| Compound | Symmetry | Case | Functional | Result | measured |
|---|---|---|---|---|---|
| CuBS2 | C222 | - | r²SCAN | mass density 4.09 g/cm³; E$_{compound}$ − E$_{competing}$ phases 26 meV/atom; E$_{coh}$ per atom 4.42 eV per atom | - |
| Ni$_2$FeO$_2$(BO$_3$) ludwigite | - | - | r²SCAN | volume per atom 9.3 Å³/atom | volume = 9.38 Å³/atom (diffraction) |
| hexagonal Sc$_2$CrBe$_3$ | P6$_3$/mmc | spin-unpolarized | r²SCAN | B$_0$ 99 GPa | - |
| Ta2Ni2Os | I4/mmm | - | r²SCAN | ΔH$_f$ -0.35 eV per atom | - |
| tetragonal BaCaAuBi | P4/nmm | - | r²SCAN | ΔH$_f$ -0.98 eV per atom | - |
| tetragonal LaNi$_2$Ge$_2$ | I4/mmm | - | r²SCAN+rVV10 | volume per atom 17.1 Å³/atom | - |
| monoclinic CaNiF$_5$ | C2/m | - | r²SCAN+U | magnetic moment per atom 0.00 μB/atom | - |
| Y3Fe4Ni2Ge3Si3 | Imm2 | - | r²SCAN | largest local moment 2.44 μ_B; J$_s$ 0.00 T; magnitude of the spin polarization at the Fermi level 0.0 %; energy gain of the FM state over the most stable alternative spin configuration -12.8 meV per magnetic atom | - |
| beta-cobalt oxyhydroxide | - | - | r²SCAN | theoretical direct gap E$_g$^dir 1.83 eV | - |
| monoclinic NiTa$_2$Se$_7$ | C2/m | - | r²SCAN | mass density 7.10 g/cm³; E$_{compound}$ − E$_{competing}$ phases 6 meV/atom; E$_{coh}$ per atom 4.52 eV per atom; N(E$_F$) 0.13 per eV per atom | - |
| trigonal LiCeTl$_4$ | P-3m1 | - | PBE | mass density 9.66 g/cm³; E$_{compound}$ − E$_{competing}$ phases 143 meV/atom; E$_{coh}$ per atom 2.43 eV per atom; N(E$_F$) 2.21 per eV per atom | - |
| double perovskite K$_2$LiInF$_6$ | - | - | the Bethe-Salpeter equation (on r²SCAN's bands) | lowest singlet exciton binding energy from the Bethe–Salpeter equation 2.169 eV; energy offset ΔE of the lowest optically bright exciton from the lowest singlet state 434 meV; first bright exciton's total oscillator strength 6.05 per nm³; oscillator strength f of the lowest-energy bright exciton, maximized over light polarization 6.1 per nm³; ΔE$_{ST}$ 471.8 meV | - |
| cubic LiCu$_3$TiS$_4$ | P-43m | - | r²SCAN | volume per atom 18.2 Å³/atom | - |
| tetragonal LaTiSi | I4/mmm | - | PBE | volume per atom 23.1 Å³/atom | - |
| tetragonal MnCo$_2$PdN | P4/mmm | - | PBE | volume per atom 11.3 Å³/atom | - |
| monoclinic Cu$_2$Mn$_2$SiTe$_5$ | C2 | - | r²SCAN | largest local moment 4.28 μ_B; J$_s$ 0.00 T; energy gain of the FM state over the most stable alternative spin configuration -59.2 meV per magnetic atom | - |